cubic ZrTi3Ag4In4 (space group P-43m) by PBEsol -> formation energy 0.0 eV/atom
hexagonal Zr2Si (space group P-62m) by PBEsol -> V/N 19 Å³/atom [expt.: Zr2Si (I4/mcm): volume = 19.39 Å³/atom (diffraction)]
PtPb2 (space group Fm-3m), on the lattice of PtIn2 by SOGGA (remark: without LO-TO splitting) -> highest optical phonon frequency at Γ 151 1/cm
monoclinic Ca2Nb2O7 (space group C2/m) by r2SCAN -> elastic Debye temperature θ_D 387.7 K
B2 RhAl by HSE06 -> V/N 13 Å³/atom
tetragonal KLiHgTe2 (space group I-4m2) by PET-OMAD-S (machine-learned potential) -> G_Hill 7.05 GPa, polycrystalline Young's modulus (Hill) 18.94 GPa, single-crystal elastic constant C11 45.09 GPa, single-crystal elastic constant C12 7.58 GPa, single-crystal elastic constant C13 11.06 GPa, single-crystal elastic constant C33 33.27 GPa
tetragonal MgHgZn2Se4 (space group P-4m2) by PBEsol (remark: without LO-TO splitting) -> highest optical phonon frequency at Γ 314 1/cm
orthorhombic ScGaAlN3 (space group Imm2), under biaxial strain of -3% in the (001) plane by r2SCAN -> total energy per atom referenced to zero strain 31.77 meV per atom, avg. in-plane stress (+ = tension) -17.82 GPa
monoclinic Ag2ZnSiSTe3 (space group Cm) by PBEsol -> elastic Debye temperature θ_D 195.4 K
trigonal SrPbSO6 (space group P312) by PBEsol -> min. optical phonon freq. at Γ (imag. as negative) 66.04 1/cm, mean high-frequency relative permittivity 4.299, direction-averaged n(0) 2.074, birefringence Δn (n_e − n_o) -0.419
InGaN2 (space group P3m1), -2% uniaxial strain along [0001] by PET-OMAD-S (machine-learned potential) -> total energy per atom referenced to zero strain 4.271 meV per atom, longitudinal stress in uniaxial tension (+) or compression (−) -4.975 GPa
L12 Pt3In (space group Pm-3m), uniaxial strain ε = +1.5% along [111] by PET-OMAD-S (machine-learned potential) -> V/N 16 Å³/atom [expt.: unstrained Pt3In (Pm-3m): volume = 15.86 Å³/atom (diffraction)]
trigonal SnGeCO6 (space group P312) by r2SCAN (remark: without LO-TO splitting) -> highest optical phonon frequency at Γ 841 1/cm
tetragonal CsCuC2 (space group P42/mmc), uniaxial strain ε = +1.5% along [110] by PBEsol -> low-frequency dielectric constant 7
cubic MgCdAl4O8 (space group F-43m) by vdW-DF2 -> bulk modulus 152 GPa
cubic TiRhCuPb (space group F-43m) by revTPSS -> formation energy -0.2 eV/atom
orthorhombic WP2, under biaxial strain of +1% in the (100) plane by MACE-MPA-0 (machine-learned potential) -> total energy per atom referenced to zero strain 3.510 meV per atom, avg. in-plane stress (+ = tension) 3.780 GPa
orthorhombic Lu2HfO5 (space group Cmcm) by r2SCAN (remark: without LO-TO splitting) -> highest optical phonon frequency at Γ 732 1/cm
LiSr2CuO4 (space group P4/mmm) by PBEsol (remark: doubtful: the gap is so narrow that the bands may be inverted) -> electron band mass 1.26 m₀
tetragonal Sr2MnSnO6 (space group I4/m), biaxially strained by +2.4% in the (001) plane, cell otherwise fixed by HSE06 -> calculated band-gap energy 1.6 eV
monoclinic Cu2ZnGeSeSTe2 (space group Cm), with the lattice vectors of Cu2ZnSiSeSTe2 by PBEsol (remark: without LO-TO splitting) -> highest optical phonon frequency at Γ 317 1/cm
chalcopyrite AgGaS2 (space group I-42d), -0.75% uniaxial strain along [001] by r2SCAN -> average lateral strain 0.292 %
tetragonal Au2InSi3 (space group P-4m2) by HSE06 -> V/N 19 Å³/atom
rhombohedral La2AsTe (space group R-3m) by SG4 -> DOS within ~0.2 eV of E_F 0.424 states/eV per atom, average electron speed at the Fermi level 5.667 10⁵ m/s, Drude plasma energy ħω_p averaged over directions 3.752 eV, ω_p (basal plane) 3.951 eV, c-axis Drude plasma frequency 3.319 eV, direction-averaged resistivity scaling figure of merit (ρ_0λ) 21.85 10⁻¹⁶ Ω m²